Computed values

Within PBE, orthorhombic CsAlBr<sub>4</sub> [Pnma] is found to have a unit-cell parameter a of 12.63 Å, a unit cell dimension b of 7.694 Å, a cell length c of 10.31 Å, a mass density of 3.178 g cm⁻³, a ⟨d<sub>NN</sub>⟩ of 2.591 Å and a shortest interatomic distance of 2.316 Å. Experimentally, it has a = 12.214, b = 7.53, c = 9.929 Å (293 K, diffraction, on the paper's own axes).

A 2D form of TiSSe was studied in PBEsol, where its unit-cell parameter a equals 3.361 Å, its ⟨d<sub>NN</sub>⟩ equals 2.461 Å, its distance between the outermost atomic planes equals 3.112 Å and its mean bond length at the Se site for 3-fold coordination equals 2.577 Å.